1. Sr3Li2B26 [Pbam]: r²SCAN volume per atom 10 Å³/atom
2. Zn12As7Te2 [P1], (1 -1 2)-oriented surface: r²SCAN surface energy γ 0.4 J/m²
3. Lu12AlZr10O42P [Cm]: r²SCAN calculated density 6.18 g/cm^3, cohesive energy per atom 7.17 eV per atom
4. Zn2MgRb2Si2H10 [P-1]: HSE calculated smallest direct band-gap energy Eg,dir 3.13 eV
5. Ca4TeO7 [P21], (0 0 1)-oriented surface: r²SCAN surface energy γ 1.0 J/m²
6. ReDyNa2O6 [P21/c]: PBE0 (remark: 4f levels left out) calculated energy band gap 3.9 eV
7. In2CsSbTe2 [P-4m2]: r2SCAN+rVV10 area-weighted mean surface energy from the Wulff construction 0.41 J/m², relative area of the most exposed facet family in the Wulff construction 34 %, flatness of the crystal's equilibrium form 1.32, equilibrium crystal shape (ECS) elongation 1, sphericity of the Wulff shape 0.95, formation energy ΔEf for a 5 nm crystallite -0.527 eV per atom
8. Ru2Sm3Ge4 [C2/m], (0 0 1)-oriented surface: r²SCAN surface energy γ 1.2 J/m²
9. CuNi2Si [I4/mmm]: r²SCAN calculated density 8.09 g/cm^3, cohesive energy per atom 4.80 eV per atom, DOS(EF) 0.542 per eV per atom
10. MnPd7 [Fm-3m], (100) surface: r²SCAN surface energy γ 1.8 J/m²
11. Ba10V6O25 [P-6]: HSE magnetic moment 0.0 Bohr magnetons per atom
12. cubic zirconium oxide sulfide: HSE calculated energy band gap 3.5 eV
13. IrSiAsP [P21/c]: r²SCAN shear modulus 106 GPa, modulus of elasticity in tension 260 GPa
14. ZnCuMg [Imma], slab: large: r²SCAN energy of hydrogen adsorption with the regularized-restored SCAN (r²SCAN) functional -0.33 eV, adsorption energy of CH3 calculated with the r²SCAN functional 0.62 eV, E_ads(H) − E_ads(CH3) (r²SCAN) -0.96 eV
15. Mg3W2O10 [P42/mnm]: r2SCAN+U B0 154 GPa
16. Al3CuPN5 [P21]: r²SCAN B0 214 GPa
17. Co4La3Si2B2I [I-4m2]: r²SCAN calculated density 6.35 g/cm^3, formation energy ΔEcp relative to the most competing phases 69 meV atom⁻¹, cohesive energy per atom 5.11 eV per atom, DOS(EF) 0.49 per eV per atom
18. Rh3Ti [Pm-3m]: r²SCAN calculated density 10.62 g/cm^3, formation energy ΔEcp relative to the most competing phases -58 meV atom⁻¹, cohesive energy per atom 5.92 eV per atom, DOS(EF) 0.83 per eV per atom [observed: density 10.51 g/cm³]
19. Er3As5O12 [P1], (0 0 1)-oriented surface, differently terminated: r²SCAN (remark: may be polar) surface energy γ 0.8 J/m²
20. HfAg2O3 [P6322]: r²SCAN volume per atom 15 Å³/atom
21. La7BiNi8O32 [P1]: r2SCAN+U maximum on-site magnetic moment 0.93 μB, magnetization 0.00 T, energy advantage of parallel spin alignment over the best alternative arrangement -5 meV per magnetic atom
22. Mo6Ti13N21 [P-31m]: r²SCAN magnetic moment 0.0 Bohr magnetons per atom
23. BiCd [Cmcm]: a learned potential, on a structure that the potential relaxed and DFT didn't mean atomic volume of the structure optimised with a machine-learned potential and not with DFT 32.06 Å³/atom, energy of formation ΔEf from a machine-learned interatomic potential at the geometry optimized with that potential rather than DFT 0.127 eV per atom, ΔE_MLIP vs. competing phases (MLIP-relaxed, not DFT-relaxed) 127 meV atom⁻¹
24. W3O12S [P21/c]: HSE06+D3 calculated energy band gap 2.5 eV
25. Ir9La4Si2 [P-3m1], (01-12)-oriented surface: r2SCAN+rVV10 surface energy γ 2.0 J/m²
26. SnBe2SiP4 [Pmn21]: r2SCAN+rVV10 calculated density 3.31 g/cm^3, formation energy ΔEcp relative to the most competing phases 13 meV atom⁻¹, cohesive energy per atom 4.14 eV per atom
27. In2Sr3O6 [R-3c]: r²SCAN volume per atom 15 Å³/atom
28. KUO3 [Pm-3m]: r²SCAN formation energy -3.2 eV per atom [observed: formation enthalpy -1522.9 kJ/mol (powder, 298.15 K, solution calorimetry)]
29. Sc5Se6S2 [P4332]: r2SCAN+rVV10 calculated density 4.10 g/cm^3, formation energy ΔEcp relative to the most competing phases 81 meV atom⁻¹, cohesive energy per atom 5.22 eV per atom, DOS(EF) 0.33 per eV per atom
30. SnCl4·3H2O [P21/c]: r2SCAN+rVV10 volume per atom 14 Å³/atom [observed: volume 14.96 Å³/atom (150 K, diffraction)]
31. PaAgO3 [R-3c]: r²SCAN formation energy ΔEcp relative to the most competing phases 10 meV atom⁻¹
32. fcc elemental iron [Fm-3m]: r²SCAN formation energy 0.1 eV per atom